First-principles data

Within GAM, trigonal LiGeBiSe3 [P3m1, no. 156] (remark: without LO-TO splitting) is found to have a maximum zone-center phonon frequency (no LO-TO splitting) of 244 1/cm.

tetragonal Al2LuLaO6 [P4/mmm, no. 123] (at 6 GPa) was studied in vdW-DF2, where its electron effective mass m* equals 0.65 m_0.

tetragonal Al2GeO2 [I4/mmm, no. 139] was studied in r²SCAN, where its calculated VBM–CBM gap equals 0.00 eV.

V2CAs2 [R-3m] (-0.75% biaxial strain in the (0001) plane) was studied in rev-vdW-DF2 (remark: doubtful: the average over energy may be far from the value at the Fermi level itself, and can even change the other way), where its DOS within ~0.2 eV of E_F equals 0.737 states/eV per atom.

cubic yttrium hexaboride [Pm-3m, no. 221] (+3% uniaxial strain along [111]) was studied in HSE, where its DOS within ~0.2 eV of E_F equals 0.101 states/eV per atom.

Within SevenNet-l3i5 (machine-learned potential), rhombohedral Bi2ScKO6 [R3, no. 146] (R3 order with 100% unlike pairs) is found to have a cell volume per atom of 15.4 A^3/atom.

tetragonal Bi2MnSr [I-4m2, no. 119] (at 1.5 GPa) was studied in HSE, where its cell volume per atom equals 29.7 A^3/atom. In experiments on Bi2MnSr (I4/mmm) at ambient pressure, the volume is 30.32 Å³/atom (diffraction).

CaIn2Sb [P4/mmm] was studied in LAK (remark: doubtful), where its avg. Fermi velocity v_F equals 7.812 10⁵ m/s.

Within r²SCAN, Hg2Zn2S3Te [R3m] (-0.5% biaxial strain in the (11-20) plane) is found to have a strain perpendicular to the (11-20) plane of 0.589 %.

rhombohedral AlBP2 [R3m, no. 160] was studied in r²SCAN, where its bulk modulus equals 112 GPa.

Within DFT-LDA, monoclinic SnGe2SeTe2 [Cm, no. 8] (+0.75% uniaxial strain along [010]) is found to have a cell volume per atom of 26.2 A^3/atom.

Within MACE-MPA-0 (machine-learned potential), monoclinic MgCd3S2Te2 [Pm, no. 6] is found to have a bulk modulus of 41 GPa.

Within PET-MAD-S 1.6 (machine-learned potential), monoclinic Al5BNP3As2 [Pm, no. 6] (+2% biaxial strain in the (100) plane) is found to have a cell volume per atom of 18.2 A^3/atom.

Within GGA-PBEsol, tetragonal CrSrLi2O4 [I-42m, no. 121] is found to have a bulk modulus of 89 GPa.

A sheet of ScGeBiTe4 was studied in DFT-LDA, where its harmonic mean of the directional hole effective masses equals 0.423 m_0.

Within HSE06+D3(BJ), tetragonal selenium dioxide [P42/mnm, no. 136] (remark: doubtful) is found to have a calculated smallest direct gap of 1.270 eV.

InSb3Al4N8 [R3m] was studied in DFT-LDA, where its DOS within ~0.4 eV of E_F equals 0.253 states/eV per atom.

LaNiSn2 [Cmcm] was studied in MS-PBEl (remark: doubtful: it includes the strain energy of another functional's geometry), where its formation energy equals -0.73 eV atom⁻¹.

monoclinic TiPt3TeSe7 [Cm, no. 8] was studied in HSE06+D3(BJ), where its DOS within ~0.4 eV of E_F equals 0.076 states/eV per atom.

Within SCAN, orthorhombic Zr4Ta3Hf [Cmmm, no. 65] (remark: doubtful: it includes the strain energy of another functional's geometry) is found to have a formation energy of 0.18 eV atom⁻¹.

Within mBEEF, trigonal Hf3ScC2Te2 [P3m1, no. 156] is found to have a formation energy of -0.93 eV atom⁻¹.

Within GGA-PBEsol, monoclinic PtCo4Mn [P2/m, no. 10] (+4.5% uniaxial strain along [100]) is found to have a cell volume per atom of 11.9 A^3/atom.

Within GGA-PBEsol, ScRhCoSi2 [C2] (-0.5% uniaxial strain along [100]) is found to have a DOS within ~0.4 eV of E_F of 0.509 states/eV per atom, a strain energy E_s of 0.291 meV/atom and a uniaxial tensile stress (negative in compression) of -1.384 GPa.

tetragonal CrCs2OBr5 [I4mm, no. 107] was studied in GGA-PBEsol, where its cell volume per atom equals 31.8 A^3/atom.